First-principles data

When La2Au4ZnGaIn2 (C222) is calculated with SOGGA, the volume is 21.7 Å3/atom.

We ran PET-OMAD-S (machine-learned potential) on GaIn2As2Sb (I-4m2) and found that its single-crystal elastic constant C44 is 30.04 GPa, its ν$_H$ is 0.301, its Vickers hardness (empirical model) is 3.432 GPa, its polycrystalline longitudinal sound velocity is 3.780 km/s, its polycrystalline shear wave velocity is 2.018 km/s and its θ$_D$^el is 220.2 K.

When MgInAlTe$_4$ (I$\bar{4}$) is calculated with HISS+SOC (remark: without LO-TO splitting), the highest optical phonon frequency at Γ is 325 cm^-1.

We ran LDA on Sc2AsN (P4/mmm) and found that its calculated band gap is 0.00 eV.

We ran PBEsol on Mg$_4$NbBiN$_6$ (Cm) and found that its θ$_D$^el is 448.1 K.

We ran r2SCAN on Na$_4$Mg$_2$Zn$_2$SbAs$_3$ (Fmm2) and found that its volume is 22.8 Å3/atom.

We ran mTASK on TlCl2Br (Cm) and found that its calculated band gap is 3.00 eV.

When Ti$_2$Pt$_2$NiCuZn$_2$ (P$\bar{4}$m2) is calculated with LDA (remark: doubtful: it includes the strain energy of another functional's geometry), the formation enthalpy is -0.55 eV per atom.

When TaMn (Pm-3m) is calculated with LDA, the volume is 13.5 Å3/atom.

When Sn6Si3Ge (R3m) (+1% uniaxial strain along [11-20], other dimensions held) is calculated with MACE-MPA-0 (machine-learned potential) (remark: without LO-TO splitting), the highest optical phonon frequency at Γ is 296 cm^-1.

When unstrained FeAl (Pm-3m) is measured, the ordered moment is 0 μB (for Fe). When iron monoaluminide (Imma) (+3% biaxial strain in the (001) plane, other dimensions held) is calculated with WC, the electronic density of states near the Fermi level (within about 0.2 eV) is 0.753 states/eV per atom, the mean carrier speed at the Fermi energy is 3.104 10⁵ m/s, the degree of spin polarisation around E$_F$ is -48.85 % and the highest spin magnetic moment among all atomic sites is 2.078 μB.

When Mg4Bi2AsPO12 (Amm2) is calculated with HISS+SOC, the calculated band gap is 5.08 eV.

We ran SevenNet-0 (machine-learned potential) on CsRb3Te2 (P-4m2) and found that its volume is 55.1 Å3/atom.

When AgPbTeF (P4/nmm) is calculated with MVS, the hole effective mass m$_h$* harmonically averaged over directions is 0.696 m_e.

When SrTiIrGa (F$\bar{4}$3m) is calculated with HSE03, the calculated band gap is 0.82 eV.

When CaY$_2$AlO (P4/mmm) is calculated with PBEsol, the B$_0$ is 79 GPa.